Computed values

## modified-fluorite ruthenium dioxide
MACE-MPA-0 (machine-learned potential) results
longitudinal speed of sound in a polycrystal: 7.725 km/s
transverse speed of sound in a polycrystal: 3.961 km/s
elastic Debye temperature: 612.6 K
experiment: RuO2 (P42/mnm): Debye temperature 650 K (calorimetric, heat capacity at 0.54-10 K)

## MgMnRh2 (space group Fm-3m), on the lattice of MgTaRh2
PET-OMat-S (machine-learned potential) results
longitudinal speed of sound in a polycrystal: 4.277 km/s
transverse speed of sound in a polycrystal: 2.341 km/s
elastic Debye temperature: 311.2 K

## La4PtSeS2 (space group Imma), Imma ordering, 62% unlike pairs
PBEsol results
longitudinal speed of sound in a polycrystal: 4.185 km/s
transverse speed of sound in a polycrystal: 2.174 km/s
elastic Debye temperature: 244.8 K

## YAuPd4 (space group F-43m)
r2SCAN results
longitudinal speed of sound in a polycrystal: 4.439 km/s
transverse speed of sound in a polycrystal: 2.228 km/s
elastic Debye temperature: 287.4 K

## Mn2FeAs (space group F-43m)
PET-OMat-S (machine-learned potential) results
longitudinal speed of sound in a polycrystal: 5.756 km/s
transverse speed of sound in a polycrystal: 2.924 km/s
elastic Debye temperature: 430.0 K

## L10-ordered FeAu
PBEsol results
longitudinal speed of sound in a polycrystal: 4.135 km/s
transverse speed of sound in a polycrystal: 1.943 km/s
elastic Debye temperature: 267.4 K

## Sc2Pt6B (space group Fm-3m)
SevenNet-0 (machine-learned potential) results
longitudinal speed of sound in a polycrystal: 4.089 km/s
transverse speed of sound in a polycrystal: 1.113 km/s
elastic Debye temperature: 151.6 K

## CsMg2Cd2As3 (space group P4mm)
PBEsol results
longitudinal speed of sound in a polycrystal: 3.303 km/s
transverse speed of sound in a polycrystal: 1.916 km/s
elastic Debye temperature: 212.2 K

## Co2AuSn (space group P4/mmm)
PBEsol results
longitudinal speed of sound in a polycrystal: 4.735 km/s
transverse speed of sound in a polycrystal: 2.443 km/s
elastic Debye temperature: 337.6 K

## Cr3Co (space group Pm-3n)
PET-OMat-S (machine-learned potential) results
longitudinal speed of sound in a polycrystal: 6.759 km/s
transverse speed of sound in a polycrystal: 3.634 km/s
elastic Debye temperature: 539.2 K

## LaHg2Tl (space group Fm-3m)
PET-MAD-S 1.6 (machine-learned potential) results
longitudinal speed of sound in a polycrystal: 2.313 km/s
transverse speed of sound in a polycrystal: 0.891 km/s
elastic Debye temperature: 101.5 K

## Mn7Pb (space group Fm-3m)
PET-OMat-S (machine-learned potential) results
longitudinal speed of sound in a polycrystal: 5.013 km/s
transverse speed of sound in a polycrystal: 2.602 km/s
elastic Debye temperature: 365.6 K

## Hf3Pb (space group Pm-3n)
PET-OMat-S (machine-learned potential) results
longitudinal speed of sound in a polycrystal: 2.985 km/s
transverse speed of sound in a polycrystal: 1.188 km/s
elastic Debye temperature: 141.9 K

## Mn2Pt3Au3 (space group Pmmm)
PBEsol results
longitudinal speed of sound in a polycrystal: 4.124 km/s
transverse speed of sound in a polycrystal: 2.006 km/s
elastic Debye temperature: 269.6 K

## Zr2Mn6B (space group Fm-3m)
SevenNet-0 (machine-learned potential) results
longitudinal speed of sound in a polycrystal: 5.415 km/s
transverse speed of sound in a polycrystal: 2.331 km/s
elastic Debye temperature: 332.8 K

## MnCo2In (space group Fm-3m), with the lattice vectors of MnCo2Al
PET-OMat-S (machine-learned potential) results
longitudinal speed of sound in a polycrystal: 6.949 km/s
transverse speed of sound in a polycrystal: 3.293 km/s
elastic Debye temperature: 488.9 K

## ZrFeRu4 (space group F-43m)
SevenNet-0 (machine-learned potential) results
longitudinal speed of sound in a polycrystal: 4.976 km/s
transverse speed of sound in a polycrystal: 1.110 km/s
elastic Debye temperature: 150.3 K

## ZnCu7 (space group Fm-3m)
GFN1-xTB (tight binding) results
longitudinal speed of sound in a polycrystal: 3.272 km/s
transverse speed of sound in a polycrystal: 1.315 km/s
elastic Debye temperature: 182.4 K

## Mn2Ir4GaAl (space group P4/mmm)
r²SCAN+rVV10 results
longitudinal speed of sound in a polycrystal: 5.183 km/s
transverse speed of sound in a polycrystal: 2.775 km/s
elastic Debye temperature: 386.4 K

## Hf2ZrVN4 (space group Pmmm), with the lattice vectors of Hf2ZrTiN4
PBEsol results
longitudinal speed of sound in a polycrystal: 6.635 km/s
transverse speed of sound in a polycrystal: 3.844 km/s
elastic Debye temperature: 570.6 K

## TiC (titanium carbide) (space group P63/mmc)
r2SCAN results
longitudinal speed of sound in a polycrystal: 9.734 km/s
transverse speed of sound in a polycrystal: 5.672 km/s
elastic Debye temperature: 848.5 K
experiment: TiC (Fm-3m): longitudinal speed of sound 10.12 km/s (ceramic, ultrasonic pulse-echo), transverse speed of sound 6.1 km/s (ceramic, 96% dense, pulse-echo ultrasonic), Debye temperature 845 K (calorimetric, per gram-atom of alloy, low-temperature heat capacity)

## V7Co (space group Im-3m)
PET-OMat-S (machine-learned potential) results
longitudinal speed of sound in a polycrystal: 5.896 km/s
transverse speed of sound in a polycrystal: 2.280 km/s
elastic Debye temperature: 327.9 K

## ZnPo (zinc polonide) (space group Fm-3m)
HSE06 results
longitudinal speed of sound in a polycrystal: 3.005 km/s
transverse speed of sound in a polycrystal: 1.506 km/s
elastic Debye temperature: 169.9 K

## MgMo5Se8 (space group F-43m)
PET-OMat-S (machine-learned potential) results
longitudinal speed of sound in a polycrystal: 4.727 km/s
transverse speed of sound in a polycrystal: 2.132 km/s
elastic Debye temperature: 256.4 K